DFT results

Crystal & Symmetry & System & expt. & Theory & Remark & Result \\
\hline
Al2Hf2MnMo & Amm2, no. 38 & (010)-plane biaxial strain: +2% & - & GGA-PBE & - & cell length a 8.784 angstrom; b-axis lattice constant 5.176 angstrom; c-axis length 9.085 angstrom; mass per unit volume 9.035 g/cm³; average nearest-neighbor distance ⟨dNN⟩ 2.715 angstrom; d_min(Mo–first shell) 2.507 angstrom \\
GaLi3PbTe4 & P-43m, no. 215 & - & - & GW (G0W0@PBE) & - & calculated minimum direct energy gap 1.093 eV \\
rock-salt HfN & Fm-3m, no. 225 & uniaxial strain ε = -1% along [001] & - & SevenNet-0 (machine-learned potential) & - & lowest Γ-point phonon frequency excluding acoustic modes (imaginary reported as negative) 340.1 cm^-1 \\
BiSb & R3m & - & - & rSCAN & - & mean atomic volume 34 Å³ per atom \\
Zn2GaAl3O8 & Cm & - & - & MACE-MPA-0 (machine-learned potential) & - & lowest Γ-point phonon frequency excluding acoustic modes (imaginary reported as negative) 110.7 cm^-1 \\
AlInO3 & R32, no. 155 & - & - & DFT-LDA & doubtful & orientationally averaged effective hole mass (harmonic average) 1.622 m_e \\
S2Te2VW & P3m1, no. 156 & - & - & DFT-LDA & doubtful: it includes the strain energy of another functional's geometry & E_form -0.6 eV/atom \\
HfO10Zr4 & I4/m, no. 87 & +1.5% (001) biaxial strain, out-of-plane dimension fixed & - & DFT-LDA & - & orientationally averaged effective hole mass (harmonic average) 0.697 m_e \\
NbReSn2S8 & Pmm2 & - & - & MS2 & doubtful: it includes the strain energy of another functional's geometry & E_form -0.4 eV/atom \\
NiSi2 & Fm-3m & at 3 GPa & - & r²SCAN & without LO-TO splitting & maximum zone-center phonon frequency (no LO-TO splitting) 345 cm^-1 \\
S3SeSn2 & P3m1, no. 156 & at p = 1.5 GPa & - & PBE+D3(BJ) & - & mean atomic volume 22 Å³ per atom \\
K2Rb2S3Se3 & Cm, no. 8 & - & - & PET-MAD-S 1.6 (machine-learned potential) & - & lowest Γ-point phonon frequency excluding acoustic modes (imaginary reported as negative) 42.88 cm^-1 \\
AlGaIn2S6 & P-6m2, no. 187 & - & - & GGA-PBE & without LO-TO splitting & maximum zone-center phonon frequency (no LO-TO splitting) 411 cm^-1 \\
BN & P-6m2, no. 187 & (0001)-plane biaxial strain: -2.4% & BN (hexagonal layered, P63/mmc): smallest direct gap = 6.36 eV (film, 300 K, photocurrent excitation spectroscopy) & DFT-LDA & - & calculated minimum direct energy gap 4.516 eV \\
C2Fe6GeSn & P4/mmm, no. 123 & - & - & PET-OMat-S (machine-learned potential) & - & Hill shear modulus 109.4 GPa; Young's modulus (Voigt–Reuss–Hill average) 277.7 GPa; elastic constant C11 386.2 GPa; elastic constant C12 122.3 GPa; elastic constant C13 104.6 GPa; elastic constant C33 374.1 GPa \\
FeNbO6Pb2 & P4/mmm, no. 123 & - & - & GGA-PBE & - & mean atomic volume 13 Å³ per atom \\
Mg3PdCo8 & P-4m2 & - & - & GGA-PBEsol & - & D(E) averaged from about 0.4 eV below to about 0.4 eV above EF 1.206 states/eV per atom; spin polarisation of the electronic states near the Fermi level -59.94 %; max. atomic spin moment ms 1.545 μ_B \\
La2Pd2GaAs & Imm2 & - & - & GGA-PBEsol & - & E_form -1.0 eV/atom \\
S3Se5Sn4 & Cm, no. 8 & +2% (100) biaxial strain, out-of-plane dimension fixed & - & HSEsol & - & calculated minimum direct energy gap 1.256 eV \\
RhRu & R-3m, no. 166 & (11-20)-plane biaxial strain: -2.25% & - & revTPSS & - & mean atomic volume 13 Å³ per atom \\
HfO9Sr3Ti2 & P-3m1, no. 164 & +3% (0001) biaxial strain, out-of-plane dimension fixed & - & mBJ & - & calculated band gap 3.0 eV \\
AlAuHf & F-43m, no. 216 & - & - & GGA-PBEsol & - & bulk modulus B 137 GPa \\
C2TaTi & P4/mmm, no. 123 & - & - & r²SCAN & - & mean atomic volume 11 Å³ per atom \\
spinel Hf3N4 & - & - & - & GGA-PBE & - & Hill-averaged Poisson ratio 0.312; longitudinal wave velocity of the polycrystalline aggregate 5.763 km/s; isotropic aggregate VS 3.012 km/s; Debye temperature derived from elastic moduli 422.4 K \\